Formula & Space group & System & Functional & Result & experiment \\
\hline
Pt$_2$Ta$_5$V & P$\bar{4}$m2, No. 115 & - & DFT-r2SCAN & cell parameter a 5.136 angstrom; unit-cell parameter c 5.076 angstrom & - \\
As$_3$Ga$_2$In$_3$Sb$_2$ & F222, No. 22 & - & DFT-r2SCAN & cell parameter a 6.106 angstrom; b lattice parameter 6.107 angstrom; unit-cell parameter c 30.74 angstrom & - \\
IrO$_6$W & Fm$\bar{3}$m, No. 225 & - & DFT-r2SCAN & cell parameter a 7.532 angstrom & - \\
Ir$_4$Ta$_3$W & Pmmm, No. 47 & platinum replacing iridium (next to 4 Ir, 6 Ta and 2 W), 1 in 16 & DFT-r2SCAN & cell parameter a 3.893 angstrom; b lattice parameter 3.991 angstrom; unit-cell parameter c 8.040 angstrom; mean dopant–neighbour distance over the 12 closest atoms 2.816 angstrom; atomic volume change ΔΩ/Ω$_0$ 0.100 % & - \\
copper(I) tetrathiophosphate & Pmn2$_1$, No. 31 & chromium replacing copper (site 1 of 2), 8.33% Cr & DFT-HSE06 & cell parameter a 7.370 angstrom; b lattice parameter 6.338 angstrom; unit-cell parameter c 6.104 angstrom; mean dopant–neighbour distance over the 4 closest atoms 2.458 angstrom; atomic volume change ΔΩ/Ω$_0$ 1.276 % & - \\
trinickel silicide & Pm$\bar{3}$m, No. 221 & arsenic replacing nickel, 1 in 24 & DFT-r2SCAN & cell parameter a 3.484 angstrom; mean dopant–neighbour distance over the 12 closest atoms 2.498 angstrom; atomic volume change ΔΩ/Ω$_0$ 1.727 % & - \\
B1 gallium monophosphide & - & - & DFT-r2SCAN & cell parameter a 5.118 angstrom & - \\
Cu$_4$Te$_4$Ti & I$\bar{4}$2m, No. 121 & phosphorus replacing tellurium, 1 in 16 & DFT-r2SCAN & cell parameter a 5.910 angstrom; unit-cell parameter c 12.01 angstrom; mean dopant–neighbour distance over the 5 closest atoms 2.304 angstrom; atomic volume change ΔΩ/Ω$_0$ -1.909 % & - \\
C$_3$Hf$_4$Sb & P6$_3$/mmc, No. 194 & phosphorus replacing carbon (site 1 of 2), 1 in 18 & DFT-r2SCAN & cell parameter a 3.373 angstrom; unit-cell parameter c 24.50 angstrom; mean dopant–neighbour distance over the 6 closest atoms 2.486 angstrom; atomic volume change ΔΩ/Ω$_0$ 1.631 % & - \\
N$_2$ScTa & P6$_3$/mmc, No. 194 & antimony replacing scandium, 1 in 8 & DFT-PBEsol & cell parameter a 3.063 angstrom; unit-cell parameter c 10.63 angstrom; mean dopant–neighbour distance over the 6 closest atoms 2.288 angstrom; atomic volume change ΔΩ/Ω$_0$ 2.079 % & - \\
CdCl$_2$FK & P2$_1$/m, No. 11 & - & DFT-r2SCAN & cell parameter a 7.375 angstrom; b lattice parameter 3.969 angstrom; unit-cell parameter c 9.442 angstrom & - \\
anti-CdI2-type dititanium monoxide & - & lead replacing titanium, 1 in 18 & DFT-r2SCAN & cell parameter a 2.965 angstrom; unit-cell parameter c 4.939 angstrom; mean dopant–neighbour distance over the 3 closest atoms 2.553 angstrom; atomic volume change ΔΩ/Ω$_0$ 3.007 % & - \\
BPd$_6$Y$_2$ & Fm$\bar{3}$m, No. 225 & cobalt replacing palladium, 1 in 24 & DFT-r2SCAN & cell parameter a 8.324 angstrom; mean separation between the doped site and its nearest neighbour (NN) 1.914 angstrom; atomic volume change ΔΩ/Ω$_0$ -1.062 % & - \\
red lead (Pb$_3$O$_4$) & - & chromium replacing lead (6-fold site), 1 in 12 & DFT-r2SCAN & cell parameter a 8.803 angstrom; unit-cell parameter c 6.477 angstrom; mean dopant–neighbour distance over the 6 closest atoms 1.949 angstrom; atomic volume change ΔΩ/Ω$_0$ -4.474 % & - \\
Au3In2Bi & Cmcm & - & DFT-PBEsol & cell parameter a 12.96 angstrom; b lattice parameter 7.668 angstrom; unit-cell parameter c 5.549 angstrom; ρ$_{calc}$ 12.40 g/cm^3; mean nearest-neighbour (NN) spacing 2.816 angstrom; shortest interatomic distance d$_{min}$ 2.774 angstrom & - \\
Ga2SeS & R3m & - & r2SCAN+D3(BJ) & cell parameter a 3.667 angstrom; unit-cell parameter c 23.65 angstrom & - \\
2H-CuO$_2$Y & P6$_3$/mmc, No. 194 & - & DFT-r2SCAN & cell parameter a 3.531 angstrom; unit-cell parameter c 11.37 angstrom; ρ$_{calc}$ 4.990 g/cm^3; mean nearest-neighbour (NN) spacing 1.933 angstrom; mean separation ⟨d⟩ between yttrium and its 6 closest neighbors 2.282 angstrom & a = 3.522, c = 11.42 Å (powder) \\
trirutile nickel tantalate & - & germanium replacing nickel, 1 in 4 & DFT-r2SCAN & cell parameter a 4.746 angstrom; unit-cell parameter c 9.200 angstrom; mean dopant–neighbour distance over the 6 closest atoms 2.183 angstrom; atomic volume change ΔΩ/Ω$_0$ 2.068 % & - \\
AgCl$_3$Mg & P2$_1$/m, No. 11 & - & DFT-PBEsol & cell parameter a 7.065 angstrom; b lattice parameter 3.712 angstrom; unit-cell parameter c 8.918 angstrom; ρ$_{calc}$ 3.407 g/cm^3; mean nearest-neighbour (NN) spacing 2.465 angstrom; conventional unit cell angle β 96.22 degrees & - \\
Cu2HgSiS4 & Pmn21 & Sb substituting for S (site 3 of 3), 1 in 16 & DFT-HSE06 & cell parameter a 7.748 angstrom; b lattice parameter 6.562 angstrom; unit-cell parameter c 6.320 angstrom; mean dopant–neighbour distance over the 4 closest atoms 2.589 angstrom; atomic volume change ΔΩ/Ω$_0$ 2.734 % & - \\
Rh$_9$Sc$_2$W & P4/mmm, No. 123 & niobium replacing tungsten, 1 in 4 & DFT-r2SCAN & cell parameter a 3.873 angstrom; unit-cell parameter c 11.67 angstrom; mean dopant–neighbour distance over the 12 closest atoms 2.719 angstrom; atomic volume change ΔΩ/Ω$_0$ 0.214 % & - \\
CHf$_2$Tl MAX phase & - & - & DFT-r2SCAN & cell parameter a 3.333 angstrom; unit-cell parameter c 14.76 angstrom; ρ$_{calc}$ 13.40 g/cm^3; mean nearest-neighbour (NN) spacing 2.489 angstrom; shortest interatomic distance d$_{min}$ 2.271 angstrom & a = 3.32, c = 14.63 Å (Cr2AlC type (H-phase)), density 13.65 g/cm³ (M2AX (211 MAX phase), theoretical density from lattice parameters) \\
Co3Ni & I4/mmm & Ga substituting for Co (site 2 of 2), 1 in 24 & DFT-r2SCAN & cell parameter a 3.530 angstrom; unit-cell parameter c 6.913 angstrom; mean dopant–neighbour distance over the 12 closest atoms 2.518 angstrom; atomic volume change ΔΩ/Ω$_0$ 0.762 % & - \\
Ag$_8$Ge$_4$Hg$_4$PS$_{15}$ & Cm, No. 8 & - & DFT-r2SCAN & cell parameter a 24.65 angstrom; b lattice parameter 7.926 angstrom; unit-cell parameter c 7.993 angstrom & - \\
LuCu6O8 & Fm-3m & - & DFT-r2SCAN & cell parameter a 9.174 angstrom & - \\
AlTi$_7$ & Fm$\bar{3}$m, No. 225 & silicon replacing aluminum, 1 in 4 & DFT-r2SCAN & cell parameter a 8.140 angstrom; mean dopant–neighbour distance over the 12 closest atoms 2.821 angstrom; atomic volume change ΔΩ/Ω$_0$ -0.947 % & - \\
Al$_2$MgSe$_4$ & I$\bar{4}$, No. 82 & antimony replacing selenium, 1 in 20 & DFT-r2SCAN & cell parameter a 5.802 angstrom; unit-cell parameter c 10.82 angstrom; mean dopant–neighbour distance over the 3 closest atoms 2.668 angstrom; atomic volume change ΔΩ/Ω$_0$ 1.698 % & - \\
VPt3Se5Te3 & P3m1 & Sb substituting for Te (site 2 of 3), 1 in 9 & r2SCAN+D3(BJ) & cell parameter a 3.817 angstrom; unit-cell parameter c 21.07 angstrom; mean dopant–neighbour distance over the 3 closest atoms 2.630 angstrom; atomic volume change ΔΩ/Ω$_0$ -0.496 % & - \\
La2IrAu3Al4 & C222 & Ga substituting for Au (4-fold site), 1 in 9 & DFT-r2SCAN & cell parameter a 6.203 angstrom; b lattice parameter 6.229 angstrom; unit-cell parameter c 10.44 angstrom; mean dopant–neighbour distance over the 4 closest atoms 2.533 angstrom; atomic volume change ΔΩ/Ω$_0$ -0.198 % & - \\
Mo$_2$Nb$_2$O$_{11}$ & R$\bar{3}$m, No. 166 & tungsten replacing molybdenum, 1 in 4 & r2SCAN+D3(BJ) & cell parameter a 5.645 angstrom; unit-cell parameter c 25.10 angstrom; mean dopant–neighbour distance over the 4 closest atoms 1.774 angstrom; atomic volume change ΔΩ/Ω$_0$ 0.119 % & - \\
trilithium tantalate & I$\bar{4}$3m, No. 217 & - & DFT-r2SCAN & cell parameter a 8.405 angstrom & - \\
L21 Au$_2$InZr & - & - & DFT-r2SCAN & cell parameter a 6.769 angstrom & a = 6.73 Å (diffraction) \\